Computed values

[PET-OMat-S (machine-learned potential)] ZnGa2O4 spinel, uniaxially strained by -1.5% along [111]: V/N = 10.7 Å^3/atom
[r2SCAN] Ti2IrAl3 in R-3m: V/N = 15.4 Å^3/atom
[r2SCAN] monoclinic ordered MgS0.25Se0.5Te0.25 in C2/m (remark: doubtful): CBM effective mass = 0.30 m_0
[MACE-MPA-0 (machine-learned potential)] orthorhombic HfNb2Mn in Immm: enthalpy of formation = -0.09 eV/atom
[r2SCAN] cubic Co3Ni in Pm-3m, 1.5 GPa: cell parameter a = 3.490 Å, volumetric mass density = 9.199 g/cm^3, mean nearest-neighbor separation = 2.468 Å, shortest Co–neighbor distance in the first coordination shell = 2.468 Å, maximum distance from Co to its first-shell neighbors = 2.468 Å, volumetric strain = -0.661 %
[r2SCAN] cubic Mg2NiAu in Fm-3m: enthalpy of formation = -0.36 eV/atom
[MACE-MPA-0 (machine-learned potential)] tetragonal LaNiPdAs2 in I-4m2 (remark: without LO-TO splitting): highest-frequency Γ mode without LO–TO splitting = 212 cm-1
[r2SCAN] hexagonal BaHOBr in P6_3mc: enthalpy of formation = -2.24 eV/atom
[PBEsol] orthorhombic FrCuS in Cmcm: ε(0) = 8.3
[MACE-MPA-0 (machine-learned potential)] α-TiPt, under biaxial strain of +2% in the (001) plane, other dimensions fixed: min. optical phonon freq. at Γ (imag. as negative) = 58.71 cm-1
[N12] TiNb2Ru in F-43m, at 9 GPa: V/N = 15.2 Å^3/atom
[PBEsol] Cs2AgSbCl6 double perovskite: min. optical phonon freq. at Γ (imag. as negative) = 19.05 cm-1, mean electronic dielectric constant ε∞ = 4.856, direction-averaged n(0) = 2.204, extraordinary minus ordinary refractive index = 0.000
[rigid-ion Morse (force field)] SrCaO2 in R-3m: bulk modulus B0 = 95 GPa
[MS1] Mg2Sc6N in Fm-3m: V/N = 21.5 Å^3/atom
[PET-MAD-S 1.6 (machine-learned potential)] kotulskite (PdTe) in P6_3/mmc, (10-10) plane strained biaxially by -1.2%: V/N = 21.7 Å^3/atom; vs experimental value: unstrained PdTe (P63/mmc): volume = 21.17 Å³/atom (diffraction)
[r2SCAN] cubic AgBC4N4 in P-43m: mean electronic dielectric constant ε∞ = 2.436, direction-averaged n(0) = 1.561, extraordinary minus ordinary refractive index = 0.000